Computed values

At the r2SCAN level, Ga substituting for Zn in Mg4Zn3O7 (R3) (1 in 6) shows a calculated max. energy gap near EF of 2.962 eV and a calculated energy separation between the highest filled and lowest empty states of 0.000 eV.
According to HSE06, the (101) face of RhNb5Ta4 (P4/mmm, No. 123) (9.6 Å thick) has a DOS within ~0.2 eV of EF of 0.677 states/eV per atom.
According to r2SCAN+rVV10, a substitutional phosphorus impurity at the selenium site in PtTaSe2Te2 (P-3m1, No. 164) (site fraction 1/8) has an a-axis length of 3.708 Å, a c of 12.03 Å, a mean dopant-site bond length (CN = 3) of 2.396 Å and a volumetric strain based on volume per atom of -2.645 %.
According to MACE-MPA-0 (machine-learned potential), Ga2Cu3Au6 (P-1, No. 2) has a heat of formation of -0.08 eV atom⁻¹.
At the r2SCAN level, Cu4BaSe3 (Cmcm, No. 63) shows an a-axis length of 4.096 Å, a b lattice parameter of 15.13 Å and a c of 10.33 Å.
According to SOGGA, the (11-20) face of Bi2AuTe (R-3m, No. 166) (6.3 Å thick) has a calculated band-gap energy of 0.00 eV.
According to r2SCAN, a neutral vacant titanium site (next to 3 C and 3 N) in Ti3HfC2N2 (R-3m, No. 166) (32-atom supercell) has a DOS within ~0.4 eV of EF of 0.257 states/eV per atom.
According to r2SCAN+SOC, a neutral vacant nitrogen site (next to 6 Hf) in TiHf6N7 (R-3, No. 148) (supercell size: 28 atoms, reference: pure elements) (remark: doubtful: it includes the strain energy of another functional's geometry) has an E_form of 3.49 eV.
According to HSE06, a neutral Na-on-Li antisite in NaLiSiH6 (P312) (72-atom cell) has a calculated max. energy gap near EF of 3.364 eV and a calculated energy separation between the highest filled and lowest empty states of 3.364 eV.
At the r2SCAN+rVV10 level, a substitutional iron impurity at the aluminum site in AlGa3Cu4Sc2 (P-4m2, No. 115) (site fraction 1/4) (remark: doubtful: it includes the strain energy of another functional's geometry) shows an energy of substitution of 1.56 eV.
At the SG4 level, KICl2 (C2/c, No. 15) shows an average volume per atom of 39.7 Å3/atom. Measurements on KICl2 (P21/c) find a volume of 33.47 Å³/atom (diffraction).
At the r2SCAN+D3(BJ) level, a substitutional tellurium impurity at the selenium site in MoW3S6Se2 (Imm2, No. 44) (site fraction 1/4) shows a calculated max. energy gap near EF of 0.777 eV and a calculated energy separation between the highest filled and lowest empty states of 0.777 eV.
According to PET-OMAD-S (machine-learned potential), Y3Rh2Sn (P4/mmm) has an elastic constant C44 of 35.76 GPa, a Poisson's ratio νH in the Hill approximation of 0.344, a longitudinal wave speed cL in a polycrystal of 4.062 km/s, a transverse wave speed cT in a polycrystalline solid of 1.979 km/s and a Debye temperature (elastic) of 238.2 K.
At the LDA level, BiScS2 (C2/c, No. 15) shows a DOS within ~0.4 eV of EF of 0.151 states/eV per atom.
According to r2SCAN, Ir3Hf2Mg (P4/mmm, No. 123) has an average volume per atom of 16.7 Å3/atom.
At the HSE06 level, the (11-20) face of Ir2Fe (P-3m1, No. 164) (5.3 Å thick) shows a DOS within ~0.2 eV of EF of 0.567 states/eV per atom, a spin polarization ratio near the Fermi energy of 4.82 % and a largest on-site spin moment of 3.602 μ_B.
According to HLE16, the (11-20) face of BiKSe2 (R3m, No. 160) (4.2 Å thick) has a calculated band-gap energy of 2.59 eV. When bulk BiKSe2 (R-3m) is measured, the band gap is 1.09 eV (powder, diffuse reflectance).
At the PET-OMAD-S (machine-learned potential) level, the (0001) surface of Pd3AuSb8 (R-3) (3.8 Å film) shows a surface energy per unit area of 0.51 J/m2.
At the vdW-DF level, InGa4AlSb6 (Pm) shows a calculated energy separation between the highest filled and lowest empty states of 0.035 eV.
According to HSE06, FeCaO2Cl (C2/m, No. 12) (remark: not the ground state) has a calculated max. energy gap near EF of 2.881 eV, a calculated energy separation between the highest filled and lowest empty states of 2.881 eV and a largest on-site spin moment of 4.037 μ_B.
At the HSEsol level, a neutral vacant tin site (site 3 of 4) in Sn4VS5Se5 (P3m1, No. 156) (45-atom supercell) (remark: doubtful: the cells may differ in a second way, such as a distortion that only some of them made, so their differences needn't come from the stated change) shows a largest on-site spin moment of 1.860 μ_B.
According to PET-MAD-S 1.6 (machine-learned potential), a substitutional zirconium impurity at the titanium site in L10 AlTi (site fraction 1/16) has an energy of substitution of 0.15 eV.
At the PET-OMat-S (machine-learned potential) level, NiPt8 (I4/mmm, No. 139) shows a wavenumber of the lowest-lying optical phonon at the Brillouin zone centre (negative if imaginary) of 82.07 1/cm.
According to PBEsol, the (001) face of InNb4Te4Se4 (F-43m, No. 216) (11.0 Å thick) has a work function of 4.84 eV.